First-principles data

Task: estimate the rev-vdW-DF2 result for GeSi4C4Sn in P3m1 (-0.75% biaxial strain in the (0001) plane).
Answer: a-axis lattice constant 3.069 Å, unit-cell edge length c 16.22 Å, ρ_calc 4.416 g/cm3, mean nearest-neighbor separation 1.977 Å, minimum distance from Ge to its nearest neighbors 2.500 Å and longest center-to-vertex distance in the Ge coordination polyhedron 2.500 Å

Q: What does GGA-PBE give for Fe2Hg9Mn2 in I-43m?
A: The a-axis lattice constant is 10.15 Å.

Task: estimate the r²SCAN result for AgGaMg2Se4 in Pmn21 (under biaxial strain of +1.2% in the (010) plane).
Answer: a-axis lattice constant 8.557 Å, b-axis lattice constant 7.012 Å, unit-cell edge length c 6.901 Å, ρ_calc 4.348 g/cm3, mean nearest-neighbor separation 2.487 Å and minimum distance from Mg to its nearest neighbors 2.567 Å

Task: estimate the GGA-PBEsol result for GeO8SiZr2 in I-4 (under biaxial strain of -3% in the (001) plane).
Answer: a-axis lattice constant 4.654 Å, unit-cell edge length c 10.80 Å, ρ_calc 5.835 g/cm3, mean nearest-neighbor separation 1.761 Å, minimum distance from O to its nearest neighbors 1.644 Å and longest center-to-vertex distance in the O coordination polyhedron 1.748 Å

Task: estimate the GGA-PBEsol result for ordered Zr0.125Ti0.875N in C2/m (under biaxial strain of -1% in the (001) plane).
Answer: a-axis lattice constant 10.32 Å, b-axis lattice constant 5.968 Å, unit-cell edge length c 5.231 Å, ρ_calc 5.874 g/cm3, mean nearest-neighbor separation 2.083 Å and minimum distance from Zr to its nearest neighbors 2.176 Å

Task: estimate the GGA-PBE result for ordered Hf0.5Zr0.5O2 in P-4m2.
Answer: a-axis lattice constant 3.605 Å, unit-cell edge length c 5.255 Å, ρ_calc 8.113 g/cm3 and mean nearest-neighbor separation 2.072 Å

Task: estimate the GGA-PBEsol result for Ge2HfO8Si in Cmmm.
Answer: a-axis lattice constant 6.223 Å, b-axis lattice constant 6.394 Å, unit-cell edge length c 5.880 Å, ρ_calc 6.811 g/cm3, mean nearest-neighbor separation 1.864 Å and minimum distance from Hf to its nearest neighbors 2.036 Å

Task: estimate the GGA-PBEsol result for AlAsO4 in P3121.
Answer: a-axis lattice constant 5.049 Å, unit-cell edge length c 11.33 Å, ρ_calc 3.305 g/cm3, mean nearest-neighbor separation 1.706 Å, minimum distance from Al to its nearest neighbors 1.756 Å and longest center-to-vertex distance in the Al coordination polyhedron 1.762 Å
When it is measured, a = 5.027, c = 11.213 Å (293 K, X-ray diffraction) and the density is 3.32 g/cm³ (alarsite).

Task: estimate the GGA-PBEsol result for YAlO3 in R-3c (-0.5% biaxial strain in the (0001) plane).
Answer: a-axis lattice constant 5.230 Å, unit-cell edge length c 12.63 Å, ρ_calc 5.457 g/cm3, mean nearest-neighbor separation 1.950 Å, minimum distance from Al to its nearest neighbors 1.882 Å and longest center-to-vertex distance in the Al coordination polyhedron 1.882 Å
As measured, unstrained YAlO3 (orthorhombic perovskite, Pnma) has a density of 5.35 g/cm³.

Task: estimate the GGA-PBEsol result for GeIr3Si2Ti3 in P-6 (under biaxial strain of -1% in the (0001) plane).
Answer: a-axis lattice constant 6.266 Å, unit-cell edge length c 3.792 Å, ρ_calc 10.94 g/cm3, mean nearest-neighbor separation 2.473 Å, minimum distance from Si to its nearest neighbors 2.364 Å and longest center-to-vertex distance in the Si coordination polyhedron 2.651 Å

Q: What does GGA-PBE give for Al2BiLuO6 in P4/mmm (at 5 gigapascals)?
A: The a-axis lattice constant is 5.246 Å, the unit-cell edge length c is 3.699 Å, the ρ_calc is 8.709 g/cm3, the mean nearest-neighbor separation is 2.002 Å, the minimum distance from O to its nearest neighbors is 1.849 Å and the longest center-to-vertex distance in the O coordination polyhedron is 1.856 Å.

Task: estimate the PBE+U result for FeNaO4Rb4 in Pmmn.
Answer: a-axis lattice constant 7.621 Å, b-axis lattice constant 9.077 Å and unit-cell edge length c 6.611 Å

Task: estimate the GGA-PBEsol result for M'-yttrium tantalate (+1% axial strain in the [001] direction).
Answer: a-axis lattice constant 5.094 Å, b-axis lattice constant 5.403 Å, unit-cell edge length c 5.340 Å, ρ_calc 7.601 g/cm3, mean nearest-neighbor separation 1.981 Å and minimum distance from Y to its nearest neighbors 2.286 Å
In experiments on YTaO4 (M' monoclinic, P2/c), the density is 7.55 g/cm³ (lightly doped phosphor). In experiments on YTaO4 (P2/c), a = 5.11, c = 5.292 Å (XRD, on the paper's own axes).

Q: What does GGA-PBE give for anti-CdI2-type silver subfluoride?
A: The a-axis lattice constant is 3.045 Å, the unit-cell edge length c is 5.779 Å, the ρ_calc is 8.400 g/cm3 and the mean nearest-neighbor separation is 2.502 Å.
Experimentally, it has a = 2.99, c = 5.71 Å (CdI2 type (C6)) and a density of 8.57 g/cm³.

Task: estimate the r²SCAN result for ordered Ta0.2Nb0.8N in Cm (under biaxial strain of +3% in the (001) plane).
Answer: a-axis lattice constant 12.98 Å, b-axis lattice constant 3.039 Å, unit-cell edge length c 5.766 Å, ρ_calc 9.132 g/cm3, mean nearest-neighbor separation 2.204 Å and minimum distance from Nb to its nearest neighbors 2.202 Å

Task: estimate the GGA-PBEsol result for ClN2VZr in F222.
Answer: a-axis lattice constant 5.101 Å, b-axis lattice constant 5.107 Å, unit-cell edge length c 11.55 Å, ρ_calc 4.537 g/cm3 and mean nearest-neighbor separation 2.042 Å

Task: estimate the GGA-PBE result for NaSScTe in R3m (R3m site ordering, fraction of unlike pairs = 33%).
Answer: a-axis lattice constant 3.980 Å, unit-cell edge length c 21.49 Å, ρ_calc 3.848 g/cm3 and mean nearest-neighbor separation 2.784 Å

Task: estimate the GGA-PBE result for AlGa2InO6 in Cm.
Answer: a-axis lattice constant 12.59 Å, b-axis lattice constant 3.130 Å, unit-cell edge length c 5.985 Å, ρ_calc 5.456 g/cm3, mean nearest-neighbor separation 1.902 Å and β (conventional cell) 103.3 deg

Q: What does GGA-PBEsol give for ordered CdSe0.5Te0.5 in P-4m2?
A: The a-axis lattice constant is 4.442 Å, the unit-cell edge length c is 6.254 Å, the ρ_calc is 5.806 g/cm3 and the mean nearest-neighbor separation is 2.687 Å.

Task: estimate the PBE+D3(BJ) result for MoS2Se2Ta in P3m1 (at 6 gigapascals).
Answer: a-axis lattice constant 3.230 Å, unit-cell edge length c 11.75 Å, ρ_calc 7.802 g/cm3, mean nearest-neighbor separation 2.453 Å, minimum distance from S to its nearest neighbors 2.395 Å and longest center-to-vertex distance in the S coordination polyhedron 2.428 Å

Q: What does GGA-PBEsol give for Cl12Cs4HfSn in R-3m (under biaxial strain of +1.5% in the (10-10) plane)?
A: The a-axis lattice constant is 7.286 Å, the unit-cell edge length c is 36.34 Å, the ρ_calc is 3.695 g/cm3, the mean nearest-neighbor separation is 2.712 Å, the minimum distance from Sn to its nearest neighbors is 2.448 Å and the longest center-to-vertex distance in the Sn coordination polyhedron is 2.453 Å.

Q: What does GGA-PBE give for N6NbTa5 in Imm2 (under biaxial strain of -0.8% in the (001) plane)?
A: The a-axis lattice constant is 5.793 Å, the b-axis lattice constant is 8.990 Å, the unit-cell edge length c is 5.263 Å, the ρ_calc is 13.11 g/cm3, the mean nearest-neighbor separation is 2.089 Å and the minimum distance from Nb to its nearest neighbors is 2.056 Å.

Q: What does GGA-PBE give for Sm2Co18Si4C3 in C2/m?
A: The a-axis lattice constant is 11.74 Å, the b-axis lattice constant is 9.880 Å, the unit-cell edge length c is 6.383 Å and the β (conventional cell) is 122.6 deg.

Task: estimate the GGA-PBEsol result for tungsten mononitride (WN) in P63mc.
Answer: a-axis lattice constant 2.887 Å, unit-cell edge length c 6.409 Å, ρ_calc 14.20 g/cm3 and mean nearest-neighbor separation 1.989 Å
When WN (phase not stated) is measured, the density is 15940 kg/m³.

Q: What does GGA-PBEsol give for cadmium tin phosphide (CdSnP2) in R3m (-2.4% axial strain in the [1-100] direction)?
A: The a-axis lattice constant is 4.108 Å, the unit-cell edge length c is 20.27 Å, the ρ_calc is 4.837 g/cm3, the mean nearest-neighbor separation is 2.492 Å, the minimum distance from Cd to its nearest neighbors is 2.478 Å and the longest center-to-vertex distance in the Cd coordination polyhedron is 2.623 Å.
Experimentally, unstrained CdSnP2 (chalcopyrite, I-42d) has a density of 4.85 g/cm³ (298 K, X-ray).

Task: estimate the GGA-PBEsol result for C5GeSi5Sn in P3m1.
Answer: a-axis lattice constant 3.241 Å, unit-cell edge length c 16.63 Å, ρ_calc 4.301 g/cm3 and mean nearest-neighbor separation 1.945 Å

Q: What does DFT-LDA give for Ba3ZrHf2O9 in P4/mmm (+1.5% uniaxial strain along [001])?
A: The a-axis lattice constant is 4.116 Å, the unit-cell edge length c is 12.57 Å, the ρ_calc is 7.829 g/cm3, the mean nearest-neighbor separation is 2.234 Å, the minimum distance from O to its nearest neighbors is 2.058 Å and the longest center-to-vertex distance in the O coordination polyhedron is 2.117 Å.

Task: estimate the GGA-PBEsol result for InN2Y in Cm (under biaxial strain of +2.4% in the (010) plane).
Answer: a-axis lattice constant 17.64 Å, b-axis lattice constant 3.351 Å, unit-cell edge length c 5.986 Å, ρ_calc 6.925 g/cm3, mean nearest-neighbor separation 2.363 Å and minimum distance from Y to its nearest neighbors 2.369 Å

Task: estimate the GGA-PBE result for TiAl in P-6m2 (+0.8% biaxial strain in the (11-20) plane).
Answer: a-axis lattice constant 2.890 Å, unit-cell edge length c 4.682 Å, ρ_calc 3.705 g/cm3, mean nearest-neighbor separation 2.849 Å, minimum distance from Ti to its nearest neighbors 2.849 Å and longest center-to-vertex distance in the Ti coordination polyhedron 2.890 Å
Experimentally, unstrained TiAl (P4/mmm) has a density of 3.8 g/cm³ (stoichiometric binary).

Q: What does GGA-PBEsol give for Mo2Si6W in C222 (under biaxial strain of +1% in the (010) plane)?
A: The a-axis lattice constant is 4.625 Å, the b-axis lattice constant is 7.889 Å, the unit-cell edge length c is 6.647 Å, the ρ_calc is 7.453 g/cm3, the mean nearest-neighbor separation is 2.572 Å and the minimum distance from Si to its nearest neighbors is 2.560 Å.

Q: What does GGA-PBEsol give for Ba2BiTaO6 in C2/m?
A: The a-axis lattice constant is 10.43 Å, the b-axis lattice constant is 6.026 Å, the unit-cell edge length c is 6.103 Å, the ρ_calc is 8.061 g/cm3, the mean nearest-neighbor separation is 2.169 Å and the β (conventional cell) is 125.2 deg.

Task: estimate the GGA-PBE result for ordered Ta1.5Nb0.5S5 in P4mm.
Answer: a-axis lattice constant 6.510 Å, unit-cell edge length c 11.38 Å, ρ_calc 3.292 g/cm3 and mean nearest-neighbor separation 2.332 Å